When CoAs2O6 in P-31m is calculated with r²SCAN+U, the shear modulus is 86 GPa and the Young's modulus is 221 GPa.

When Ti3Ge in I-4 is calculated with DFT-r2SCAN (remark: the magnetic order is undecided), the largest atomic moment is 0.39 μB, the magnetisation is 0.00 T, the size of the spin polarisation at Fermi level is 0.00 % and the lead of parallel spins over the best other order is -3 meV per magnetic atom.

When Y2MnCrO6 in P2_1/c is calculated with DFT-r2SCAN, the volume is 11.1 Å³ per atom.

We ran DFT-r2SCAN on Ti5VFe4 in P4/mmm and found that its net moment is 0.00 μB per atom.

When CaTi2Ir2 in I4/mmm is calculated with DFT-r2SCAN, the density is 8.92 g/cm³, the energy above competing phases is -27 meV/atom, the cohesive energy is 5.93 eV/atom and the states at Fermi level is 0.80 per eV per atom.

We ran DFT-r2SCAN on the (013) face of Pd4InSi in Pnma and found that its surface energy is 1.39 J/m².

We ran r²SCAN+rVV10 on the (120) face of Cd4Te3Se in Pmn2_1 and found that its surface energy is 0.35 J/m².

We ran DFT-r2SCAN on LiCo4B4 in P4_2/n and found that its energy of formation is -0.25 eV per atom.

When β-Y5Mg24 is calculated with DFT-PBEsol, the volume is 24.1 Å³ per atom.

We ran r²SCAN+U on BiMnVO5 in P2_1/c and found that its shear modulus is 35 GPa and its Young's modulus is 90 GPa.

We ran r²SCAN+rVV10 on the (20-1) face of Zn2Sn2As3P in C2 (remark: may be polar) and found that its surface energy is 0.99 J/m².

We ran DFT-r2SCAN on Cs2S2 in Immm and found that its volume is 43.1 Å³ per atom. As measured, it has a volume of 43.97 Å³/atom (diffraction).